Calculated properties

cubic GeSc2Se4 (Fd-3m, cubic) was studied in hybrid DFT (HSE06), where its mean atomic volume equals 26 A^3/atom. Experiment gives unstrained Ru (P63/mmc) a volume of 13.55 Å³/atom (diffraction). Within DFT-PBEsol, cubic ruthenium (Fm-3m, cubic) (under biaxial strain of +0.5% in the (111) plane) is found to have a mean atomic volume of 14 A^3/atom. rhombohedral AgAu3Sn4 (R3, rhombohedral) was studied in DFT (LDA), where its mean atomic volume equals 21 A^3/atom. Within hybrid DFT (HSE06), tetragonal Ag4Ba3CaF4Se2Te2 (I4mm, tetragonal) (under biaxial strain of +2.4% in the (001) plane) is found to have a mean atomic volume of 23 A^3/atom. trigonal AsGa6NP4 (P3m1, trigonal) was studied in PET-MAD-S 1.6 (machine-learned potential), where its mean atomic volume equals 19 A^3/atom. Within PET-OMat-S (machine-learned potential), rhombohedral Al2Co4CrOs (R-3m, rhombohedral) is found to have a mean atomic volume of 12 A^3/atom. When C4H3F2N (Pbca) at ambient pressure is measured, the volume is 10.40 Å³/atom (120 K, diffraction). orthorhombic C4H3F2N (Pbca, orthorhombic) (pressure: 1 GPa) was studied in vdW-DF3-opt1, where its mean atomic volume equals 9 A^3/atom. rhombohedral F2ILa (R-3m, rhombohedral) (under biaxial strain of +1.5% in the (0001) plane) was studied in r²SCAN+D3(BJ), where its mean atomic volume equals 23 A^3/atom. orthorhombic AgAl6NiRu2 (Amm2, orthorhombic) was studied in hybrid DFT (HSE06), where its mean atomic volume equals 14 A^3/atom. Experiment gives C4H5BrClN3 (P-1) a volume of 11.97 Å³/atom (158 K, diffraction). triclinic C4H5BrClN3 (P-1, triclinic) was studied in r²SCAN+rVV10, where its mean atomic volume equals 12 A^3/atom. tetragonal GeNa2Te4Zn (I-4, tetragonal) was studied in DFT-PBEsol (remark: doubtful: it relaxed to a cell whose proportions differ from the given one's by over 8%), where its mean atomic volume equals 32 A^3/atom. Within DFT (LDA), tetragonal Cu4Ni3Ru (P-4m2, tetragonal) (remark: doubtful) is found to have a mean atomic volume of 11 A^3/atom. Ga4NP2As (Cm) (-1.5% uniaxial strain along [001]) was studied in DFT (r2SCAN), where its mean atomic volume equals 18 A^3/atom. Pb7Bi2 (P-31m) was studied in DFT (r2SCAN), where its mean atomic volume equals 31 A^3/atom. trigonal CoH6K2Mg (P-3m1, trigonal) was studied in DFT-PBEsol, where its mean atomic volume equals 14 A^3/atom. Within rev-vdW-DF2, monoclinic C2HgN2Se2 (C2/m, monoclinic) (pressure: 0.5 GPa) is found to have a mean atomic volume of 21 A^3/atom. Within DFT-PBEsol, tetragonal Au4Si (I4/m, tetragonal) is found to have a mean atomic volume of 17 A^3/atom. Sc2S (P63mc) was studied in DFT-PBEsol, where its mean atomic volume equals 20 A^3/atom. monoclinic Al3Ga3Pd4 (Pc, monoclinic) was studied in PET-OMAD-S (machine-learned potential), where its mean atomic volume equals 16 A^3/atom. Within rev-vdW-DF2, Zr2Pt2Se5Te3 (Pm) (+1.6% uniaxial strain along [100]) is found to have a mean atomic volume of 25 A^3/atom. Within DFT (r2SCAN), ScBi3Se2Te4 (Imm2) is found to have a mean atomic volume of 31 A^3/atom. Within BLYP, cubic Hg2LaTl (Fm-3m, cubic) is found to have a mean atomic volume of 30 A^3/atom. Within HISS, trigonal Co2Mo3NiSi3 (P3m1, trigonal) (uniaxial [1-100] strain of +1%) is found to have a mean atomic volume of 14 A^3/atom. orthorhombic C3OTi4 (Cmmm, orthorhombic) was studied in hybrid DFT (HSE06), where its mean atomic volume equals 10 A^3/atom.